Calculated properties

The (001) surface of Fe2Pd5 [C2/c] (10.5 Å film) was studied in GGA-PBEsol (remark: doubtful: the result may have an error that comes from the set-up or the analysis), where its max. atomic spin moment m_s equals 3.279 μ_B. Ti₃In₂Se₆ [C2/m, monoclinic] was studied in HSE06, where its mean density of states in a window of roughly ±0.4 eV centred on E_F equals 0.494 states/eV per atom. The (001) facet of HgCd₂ [I4/mmm, tetragonal] (thickness t = 8.7 Å) was studied in GGA-PBEsol (remark: doubtful), where its mean density of states in a window of roughly ±0.2 eV centred on E_F equals 0.307 states/eV per atom. Within r2SCAN+SOC, a substitutional Se impurity at the P site (Se_P) in Pd₅CdP [P4/mmm, tetragonal] (1 in every 4 substituted) is found to have a substitution energy E_sub of 1.24 eV. A substitutional Al impurity at the Pt site (Al_Pt) in Mg₄PtSi₂ [R3̄m, rhombohedral] (1 in every 4 substituted) was studied in r2SCAN+SOC, where its mean density of states in a window of roughly ±0.4 eV centred on E_F equals 0.276 states/eV per atom. Within HSE06, CuInSn [F4̄3m, cubic] is found to have a mean density of states in a window of roughly ±0.2 eV centred on E_F of 0.315 states/eV per atom and an average band velocity magnitude at E_F of 13.09 10⁵ m/s. Ca₂Cu₄GeAs₃ [P4̄m2, tetragonal] was studied in BEEF-vdW, where its average volume per atom equals 18.4 Å3/atom. A substitutional Ag impurity at the Sc site (Ag_Sc) in Sc₂C [P3̄m1, trigonal] (12.5% Ag substitution) was studied in r²SCAN, where its a equals 3.306 Å, its unit-cell edge length c equals 5.549 Å, its average of the 3 shortest interatomic distances from the doping site equals 2.415 Å and its volumetric strain based on volume per atom equals -3.043 %. A neutral Sn-on-In antisite defect (Sn_In) in InNiSn [F4̄3m, cubic] (24-atom simulation cell, with respect to the elemental phases) was studied in r²SCAN, where its ΔE_f equals 0.16 eV. SrO₄Cl₂ [Ccce, orthorhombic] was studied in rev-vdW-DF2, where its average volume per atom equals 15.8 Å3/atom. Experiment gives it a volume of 16.28 Å³/atom (293 K, diffraction). Within GGA-PBEsol, a neutral Se-on-Sn antisite defect (Se_Sn) (next to 6 Se) in ordered HfSnS₁.₅Se₂.₅ [P3m1, trigonal] (36-atom simulation cell, with respect to the elemental phases) (remark: doubtful: it includes the strain energy of another functional's geometry) is found to have a ΔE_f of 1.05 eV. A substitutional B impurity at the C site (B_C) (site 5 of 6) in TiMo₃Si₂C₆ [P3m1, trigonal] (1 in every 24 substituted) was studied in r²SCAN (remark: doubtful: the cells may differ in a second way, such as a distortion that only some of them made, so their differences needn't come from the stated change), where its substitution energy E_sub equals 0.57 eV.